[r2SCAN meta-GGA] tetragonal Mg₂Ag (space group I4/mmm, #139): volume = 19.3 Å³/atom
[r2SCAN meta-GGA] triclinic ZrRh₄Pt₇ (space group P1̄, #2): volume = 15.2 Å³/atom
[r2SCAN meta-GGA] hexagonal Mo₂MnFe₃ (space group P6₃/mmc, #194): volume = 13.0 Å³/atom
[r2SCAN meta-GGA] Co2PtS4 (space group Fd-3m): volume = 15.3 Å³/atom
[r2SCAN meta-GGA] hexagonal HfZrBiAs (space group P6₃mc, #186): volume = 22.8 Å³/atom
[r2SCAN meta-GGA] trigonal Cu₂ScAlO₄ (space group P3̄m1, #164): volume = 11.3 Å³/atom
[r2SCAN+rVV10] triclinic C₁₄H₁₂O₈S (space group P1̄, #2): volume = 9.1 Å³/atom
[r2SCAN meta-GGA] hexagonal La₃Ni₂PdSn₃ (space group P6̄2m, #189): volume = 22.8 Å³/atom
[r2SCAN+rVV10] monoclinic IrF₃ (space group C2/m, #12): volume = 13.3 Å³/atom; vs measured: IrF3 (R-3c): volume 12.13 Å³/atom (diffraction)
[r2SCAN meta-GGA] La3Zn2Ge4 (space group C2/m): volume = 22.9 Å³/atom
[r2SCAN meta-GGA] orthorhombic SrAg₅In₇ (space group Imm2, #44): volume = 22.2 Å³/atom
[r2SCAN meta-GGA] triclinic Au₄InSb₂ (space group P1̄, #2): volume = 22.9 Å³/atom
[r2SCAN+rVV10] rhombohedral SrMg₃Cl₈ (space group R3̄m, #166): volume = 26.0 Å³/atom
[r2SCAN meta-GGA] Ti2ZnGa (space group Fm-3m): volume = 15.4 Å³/atom
[r2SCAN+U+rVV10] rhombohedral RbSr₃Cu₄Cl₁₂ (space group R32, #155): volume = 30.9 Å³/atom
[r2SCAN+rVV10] rhombohedral Na₃Tl₃SrI₈ (space group R3̄m, #166): volume = 39.7 Å³/atom
[r2SCAN meta-GGA] Ti2Nb6Ru (space group C2/m): volume = 17.2 Å³/atom
[r2SCAN meta-GGA] DyNi4B (space group P6/mmm): volume = 12.1 Å³/atom
[r2SCAN+U+rVV10] tetragonal Tl₂MoBr₆ (space group I4/m, #87): volume = 30.2 Å³/atom
[r2SCAN meta-GGA] CsKC2 (space group Pnma): volume = 27.2 Å³/atom
[r2SCAN meta-GGA] orthorhombic Cu₅AgAu₄ (space group Pmmm, #47): volume = 14.5 Å³/atom
[r2SCAN meta-GGA] Cs2LaPu3O12 (space group C2/m): volume = 18.2 Å³/atom
[r2SCAN+rVV10] hexagonal Y₆ZnSb₂ (space group P6̄2m, #189): volume = 27.7 Å³/atom
[r2SCAN meta-GGA] rhombohedral MgAg₃Au₂ (space group R32, #155): volume = 17.4 Å³/atom